Simulation summary

We ran PBEsol on a neutral vacant Ga site (VGa) in Mg3Ag7Ga2 (I4/mmm) (calculated in a cell of 24 atoms) and found that its density of states within about 0.4 eV of the Fermi level is 0.283 states/eV per atom.
When SnPtTe2S2 (P-1) is calculated with r²SCAN+rVV10, the onset of strong absorption (10 per μm) is 1.227 eV, the reflectance at 589 nm is 44.75 %, the refractive index at 589 nm is 3.832, the extinction coefficient at 589 nm is 2.097, the refractive index at 193 nm is 1.622 and the extinction coefficient at 193 nm is 2.110.
We ran PBEsol on a (100)-oriented CaLa2Ru surface (C2/m) (18.8 Å thick) and found that its surface energy is 0.48 J/m2.
When a neutral native Ti interstitial (Ti_i) in NaZr2TiF11 (C2/m) (calculated in a cell of 30 atoms) is calculated with r2SCAN (remark: doubtful: the moment doesn't fit the electron count, so bands are partly filled on this k-mesh), the net spin moment of the cell is 3.553 μB and the largest spin moment on one atom is 1.304 μB.
We ran r2SCAN on the (001) surface of CsAgTeS3 (P21/c) (4.1 Å film) (remark: doubtful: it includes the strain energy of another functional's geometry) and found that its surface energy is 0.24 J/m2.
When the (100) surface of SrBe2PAs (I4mm) (5.6 Å film) is calculated with SevenNet-l3i5 (machine-learned potential) (remark: doubtful: the cells may differ in a second way, such as a distortion that only some of them made, so their differences needn't come from the stated change), the surface energy is 0.66 J/m2.
When a (001)-oriented PdAg2 surface (Pnma) (18.1 Å thick) is calculated with HISS, the density of states within about 0.2 eV of the Fermi level is 0.220 states/eV per atom.
We ran B3PW91 on Hg3Mg6Se4S2Te3 (Cm) (remark: doubtful: it includes the strain energy of another functional's geometry) and found that its energy of mixing from HgMg2Se2Te and HgMg2S2Te in the P3m1 structure is 0.134 meV/atom.
When neutral antisite Pd on the Ti sublattice (PdTi) (6-fold site) in Ti10PdSb5 (C2) (32-atom host supercell, chemical potentials taken from the elemental phases) is calculated with HSE06 (remark: doubtful: it includes the strain energy of another functional's geometry), the defect formation energy is 0.44 eV.
When MgPd4Ag4 (I4/mmm) is calculated with PBEsol, the density of states within about 0.4 eV of the Fermi level is 0.420 states/eV per atom.
When a (010)-oriented ScTiGe4 surface (Amm2) (7.5 Å thick) is calculated with HSE06, the theoretical band gap is 0.00 eV.
We ran HSE06 on Au3In3S3Te2Se (Cm) (remark: doubtful: this method may have relaxed the cell to another structure than the given one) and found that its volume is 29.8 Å³/atom.
When neutral antisite Sn on the Tl sublattice (SnTl) in TlSnCl3 (R3c) (calculated in a cell of 30 atoms) is calculated with revM06 (remark: doubtful), the theoretical widest gap near the Fermi level is 2.481 eV.
We ran HSE06 on the (110) surface of RhSn4 (Ccce) (8.3 Å film) (remark: doubtful: it includes the strain energy of another functional's geometry) and found that its surface energy is 0.74 J/m2.
We ran HISS on the (0001) surface of Pd3In (P63/mmc) (6.8 Å film) and found that its work function is 4.84 eV.
We ran PBEsol+U on O substituting for N in MnCN2 (R-3m) (1 in 16) and found that its theoretical widest gap near the Fermi level is 2.454 eV and its theoretical gap between filled and empty levels is 0.000 eV. Measurements on undoped MnCN2 (R-3m) find a band gap of 3.4 eV (powder, 295 K, N K-edge X-ray emission and absorption).
We ran PBEsol on a Ge dopant on a Ga site (GeGa) (site 2 of 4) in InGa2AsSb2 (P3m1) (1 out of 12) and found that its theoretical gap between filled and empty levels is 0.000 eV.
When a (111)-oriented Mn2Rh6B surface (Fm-3m) (8.9 Å thick) is calculated with PBEsol, the net moment is 0.84 μB/atom.
When a (001)-oriented SnGe2 surface (Imma) (6.0 Å thick hydrogen-passivated film) is calculated with HSEsol (remark: doubtful: this k-mesh is coarse for a metal), the electron affinity is 3.43 eV.
We ran PBEsol on half-Heusler TaCoSn and found that its lowest optical phonon at the zone centre (negative if imaginary) is 185.0 cm⁻¹, its mean electronic relative permittivity is 21.21, its long-wavelength refractive index (mean over directions) is 4.606 and its birefringence (extraordinary less ordinary index) is 0.000.
We ran MACE-MPA-0 (machine-learned potential) on Ca2Cu2AsSb (P-6m2) (remark: without LO-TO splitting) and found that its top optical phonon is 219 cm-1.
When a Zn dopant on a Ga site (ZnGa) (site 2 of 2) in In3Ga2Al3N8 (Cmm2) (1 out of 4) is calculated with r2SCAN (remark: doubtful), the net spin moment of the cell is 0.332 μB and the largest spin moment on one atom is 0.105 μB.
When a (010)-oriented double perovskite Ca2FeReO6 surface (11.1 Å thick) is calculated with vdW-DF2 (remark: doubtful: it includes the strain energy of another functional's geometry), the surface energy is 0.98 J/m2.
We ran HSE06 on a (110)-oriented Ru4RhPt3 surface (P4mm) (5.7 Å thick) and found that its work function is 5.11 eV.
We ran PBEsol+U+SOC on a Bi dopant on a vanadium site (Bi_V) (site 2 of 3) in Ba5V5O14 (P-3m1) (1 out of 5) and found that its density of states within about 0.4 eV of the Fermi level is 0.142 states/eV per atom, its net spin moment of the cell is 2.53 μB, its largest spin moment on one atom is 1.639 μB and its largest orbital moment on one atom, in size is 0.158 μB.
When S substituting for Se in ScSe (P-6m2) (1 in 18) is calculated with LDA, the density of states within about 0.4 eV of the Fermi level is 1.020 states/eV per atom.
We ran r2SCAN on C8N4H24BrCl (P21) and found that its volume is 8.9 Å³/atom.
We ran SevenNet-l3i5 (machine-learned potential) on a neutral vacant P site (VP) in K4AgAuP2 (C2/m) (32-atom host supercell, chemical potentials taken from the elemental phases) and found that its defect formation energy is 1.86 eV.
When a Ca dopant on a Mg site (CaMg) in MgIrNiGa (F-43m) (doped with 25% calcium) is calculated with MS0, the density of states within about 0.4 eV of the Fermi level is 0.408 states/eV per atom.
We ran r2SCAN on the (001) surface of BaRh4Sn6 (I-42m) (14.4 Å film) and found that its surface energy is 0.93 J/m2.
When a neutral vacant Cu site (VCu) in ZrCuSn (P63mc) (calculated in a cell of 36 atoms) is calculated with r²SCAN+SOC, the density of states within about 0.4 eV of the Fermi level is 0.375 states/eV per atom.
When the (100) surface of Mn3Al2B2 (Cmmm) (4.3 Å film) is calculated with PBEsol+DMFT, the largest lasting moment of a d shell in the paramagnet is 3.654 μB and the largest instantaneous moment of a d shell is 3.763 μB.